formula	space group	case	theory	remark	result	expt.
Cd2GeTe4	I-4, no. 82	-	DFT-HSE06	-	calculated Eg (direct) 1.29 eV	-
Ag16AuTa15O48	R-3	-	r²SCANh	-	mean atomic volume 12.0 A^3/atom	-
La4C9	R3c, no. 161	-	r²SCAN+rVV10	-	mean atomic volume 15.5 A^3/atom	-
Ir16CuY7O48	P31m, no. 157	-	DFT-r2SCAN	the magnetic order is undecided	magnetic moment 0.03 μB per atom	-
NaLi3Mg4Sb4	P-43m	-	r²SCAN+rVV10	-	mean atomic volume 25.0 A^3/atom	-
PtNi5Mg3	P6_322, no. 182	-	DFT-r2SCAN	-	theoretical density 7.71 g/cc; formation energy with respect to competing phases 32 meV atom⁻¹; cohesive energy Ec 4.07 eV/atom; DOS at the Fermi level 0.71 per eV per atom	-
NiW5Si10P20	Cmc2_1, no. 36	-	r²SCAN+rVV10	-	bulk modulus B0 83 GPa	-
Nb2TaMg	Cmme, no. 67	-	DFT-r2SCAN	-	bulk modulus B0 120 GPa	-
TaMnMg4N6	Cm, no. 8	-	DFT-r2SCAN	-	shear modulus μ 56 GPa; Young's modulus (Y) 147 GPa	-
Hf4ScC4N	I4/mmm, no. 139	-	DFT-r2SCAN	-	calculated VBM–CBM gap 0.00 eV	-
β-manganese monoboride (210)	-	-	DFT-r2SCAN	on (210), O next to Mn, H to B and Mn	r²SCAN barrier height Eb for dissociative chemisorption of gaseous H2O 0.30 eV; ΔE‡_diss(H2O*, r²SCAN) 0.94 eV; transition-state (TS) energy for H2O splitting at the r2SCAN level 0.3 eV; r2SCAN dissociative adsorption energy of H2O (adjacent fragments) -0.35 eV	-
SnNi3Sb	P-6m2, no. 187	-	DFT-r2SCAN	-	mean atomic volume 15.3 A^3/atom	-
Ag2V2C (0001)	P-3m1, no. 164	slab: large	DFT-r2SCAN	-	r²SCAN adsorption energy of O 1.70 eV	-
cesium hexafluorotantalate (CsTaF6)	R-3m, no. 166	-	DFT-r2SCAN	-	calculated Eg (direct) 7.10 eV	-
ThGeTe	I4/mmm, no. 139	-	DFT-r2SCAN	-	formation energy from the elements -1.13 eV/atom	-
W3RbTe3 (11-20)	P6_3/m, no. 176	-	r²SCAN+rVV10	-	surface formation energy 0.34 J/m^2	-
Ba3GeO	Pnma, no. 62	-	DFT-HSE06	-	calculated Eg (direct) 0.58 eV	optical gap 0.58 eV (at an unstated temperature, by diffuse reflectance, on a polycrystal)
Ir8Sr3Ge7Si	P4mm, no. 99	-	DFT-r2SCAN	-	shear modulus μ 51 GPa; Young's modulus (Y) 131 GPa	-
In15BeAs15Te	Cm, no. 8	-	HSEsol	-	magnetic moment 0.00 μB per atom	-
Zr3B2N2	P6_3/mmc, no. 194	rich: N	DFT-r2SCAN	-	surface formation energy of the most favourable termination of the easiest face at the N-rich extreme 2.24 J/m^2; work function of the most stable termination of the lowest-energy surface in the N-rich limit 3.73 eV	-
AlMnTi (011)	Imma, no. 74	-	DFT-r2SCAN	-	surface formation energy 1.93 J/m^2	-
RbNaSi4O9	R3	-	DFT-r2SCAN	-	theoretical density 2.57 g/cc; formation energy with respect to competing phases 38 meV atom⁻¹; cohesive energy Ec 5.87 eV/atom	-
Al19Ti3Zr2Sc4	P4/mmm, no. 123	-	DFT-r2SCAN	the magnetic order is undecided	magnetic moment 0.04 μB per atom	-
Ga9Ge2SiBiAs5	C2	(100) surface	DFT-r2SCAN	-	non-dissociative H2O adsorption energy with the r2SCAN functional -0.79 eV	-
PdK2As2	Cmcm, no. 63	-	DFT-r2SCAN	-	electronic contribution to the dielectric constant from r2SCAN 6.40	-
ThSc2N3	P-3m1, no. 164	-	DFT-r2SCAN	-	magnetic moment 0.00 μB per atom	-
PbCa12O13	I4/m, no. 87	-	DFT-HSE06	-	mean atomic volume 14.1 A^3/atom	-
ordered In0.125Al0.875Sb	C2, no. 5	-	r²SCAN+rVV10	-	theoretical density 4.45 g/cc; formation energy with respect to competing phases 2 meV atom⁻¹; cohesive energy Ec 3.43 eV/atom	-
TiSi2B4H16F8	F-43m, no. 216	-	r²SCAN+rVV10	-	mean atomic volume 10.5 A^3/atom	-
Al2Mg5Te8 (110)	I-4m2, no. 119	-	r²SCAN+rVV10	-	surface formation energy 0.50 J/m^2	-
Hf3Zr3Mo4N6S8Br4F2	P3	-	DFT-r2SCAN	-	magnetic moment 0.00 μB per atom	-
ordered Ga0.2Al0.8N (11-20)	R3m, no. 160	-	r²SCAN+rVV10	-	surface formation energy 2.61 J/m^2	-